DFT results

Crystal & Space group & System & Theory & Result & experimental value \\
\hline
MgFe5V6O24 & P1 & - & r²SCAN+U & atomic volume 13 Å3/atom & - \\
CaY$_7$Ag$_2$GeSi$_6$As$_3$ & Cm & (31$\bar{1}$) facet & r2SCAN & specific surface energy 1.1 J m-2 & - \\
CsZr$_{14}$Ga$_4$Si$_8$Bi$_2$ & Immm & - & r2SCAN & heat of formation -0.8 eV atom⁻¹ & - \\
GeSeS & C2/c & - & r²SCAN+D4 & modulus of rigidity (G) 10 GPa; Young's modulus of elasticity 24 GPa & - \\
AgCu$_3$I$_4$ & Pmn2$_1$ & - & r2SCAN & crystal density 5.74 g cm⁻³; formation energy with respect to competing phases 23 meV per atom; E$_{coh}$ 2.66 eV atom⁻¹ & - \\
LaBiO4 & P21 & - & r2SCAN & surface V_O formation energy -0.18 eV & - \\
TaIr$_7$ & Fm$\bar{3}$m & - & r2SCAN & crystal density 21.81 g cm⁻³; formation energy with respect to competing phases 44 meV per atom; E$_{coh}$ 7.56 eV atom⁻¹; Fermi-level density of states 0.75 per eV per atom & - \\
Heusler Ru2TaGa & Fm-3m & - & r2SCAN & modulus of rigidity (G) 137 GPa; Young's modulus of elasticity 350 GPa & - \\
Sr$_2$Si$_5$N$_8$ & Pmn2$_1$ & boron at the silicon position ($\mathrm{B_{Si}}$) & the study of a defect (r²SCAN, against HSE06's band edges) & defect formation energy for a midgap Fermi level, minimized over the allowed atomic chemical potentials 1.38 eV & - \\
BiScO$_4$ & P2/c & - & r2SCAN & calculated bandgap energy 1.6 eV & - \\
Cs$_5$Sc$_2$Te$_4$ & P$\bar{3}$m1 & - & r²SCAN+rVV10 & atomic volume 48 Å3/atom & - \\
zinc oxalate (ZnC$_2$O$_4$) & P2$_1$/c & - & r2SCAN & heat of formation -1.3 eV atom⁻¹ & formation enthalpy = -984.7 kJ/mol (powder) \\
Y$_3$NTe$_3$ & Pnma & - & r²SCAN+rVV10 & crystal density 5.75 g cm⁻³; formation energy with respect to competing phases 39 meV per atom; E$_{coh}$ 5.37 eV atom⁻¹ & - \\
Pd$_5$IrTe$_4$ & C2 & - & r2SCAN & compression modulus 96 GPa & - \\
W$_2$Be$_3$Si & Cmcm & (100) facet & r2SCAN & work function Φ 4.8 eV & - \\
CaCu$_2$O$_4$ & I4$_1$/a & (001) facet, slab: large & the study of adsorption in HSE06+D4 (starting from r²SCAN's structures) & OH adsorption energy (HSE06+D4) 0.95 eV & - \\